Simulation summary

crystal  symmetry  system  method  remark  result  measured
GePtS2Se2  P2/m  sheet, 2 layers  DFT (LDA)  -  E_vac − E_VBM 5.92 eV  -
phenacite-type Ge3N4  -  neutral N vacancy (VN) (site 2 of 2), 28-atom simulation cell, Ge-rich chemical potentials  DFT-PBE  -  E_f 2.24 eV  -
Fe6AlAsN2  I-42m, No. 121  -  PET-OMat-S (machine-learned potential)  -  elastic stiffness c44 63.27 GPa  -
Zn4Se3S  P-43m  -  DFT-PBEsol  -  static relative permittivity 10.1  -
NiAs-type MgTe(10-10) surface  -  7.3-Å-thick slab  AM05  -  surface energy per unit area 0.47 J/m2  -
Cu3Al2  -  thin film exposing the (001) face, ~10 Å thick ({103} of the parent tetragonal lattice), outermost Al replaced by Co  DFT (LDA)  -  theoretical Eg 0.00 eV  -
PtBi2  I4/mmm, No. 139  -  MACE-MPA-0 (machine-learned potential)  without LO-TO splitting  highest-frequency Γ mode without LO–TO splitting 89 cm^-1  -
ScAlCO  R-3m  As substituting for C, 1 in 8  PET-OMAD-S (machine-learned potential)  -  substitution energy E_sub 0.87 eV  -
zinc-blende GaN  -  -  PET-OMAD-S (machine-learned potential)  -  mean atomic volume 11.4 Å³ per atom  GaN (P63mc): volume 11.52 Å³/atom (diffraction)
L12 AgPt3  Pm-3m  (111) surface, 9.1 Å film  DFT-PBEsol  -  mean distance to the closest neighbouring atom 2.750 angstrom; geometric slab thickness excluding atomic radii 7.211 angstrom; smallest interatomic separation 2.741 angstrom  -
In2AlP3  Imm2, No. 44  -  DFT-r2SCAN  -  mean atomic volume 23.8 Å³ per atom  -
Nb2MoN3  Cmcm, No. 63  -  r2SCAN+D3(BJ)-ATM  -  DOS within ~0.4 eV of EF 0.305 states/eV per atom  -
RuNiAl2  Fm-3m, No. 225  neutral Al on the Ru site (AlRu), supercell size: 32 atoms  DFT-PBE  -  DOS within ~0.4 eV of EF 0.403 states/eV per atom  -
GaAlNP  P3m1, No. 156  neutral Ga on the P site (GaP) (next to 3 Al and 1 Ga), 32-atom supercell at +0.8% (0001) epitaxial strain  vdW-DF  -  theoretical electronic gap between occupied and empty levels 0.000 eV  -
SnGeBr2I2  P2/m, No. 10  2D sheet, 3-layer-thick film  HSE06@PBE  -  E_vac − E_VBM 6.35 eV  -
W3Mo5N8  Cm, No. 8  neutral W on the Mo site (WMo) (site 3 of 3), supercell size: 32 atoms  r2SCAN+SOC  -  DOS within ~0.4 eV of EF 0.349 states/eV per atom  -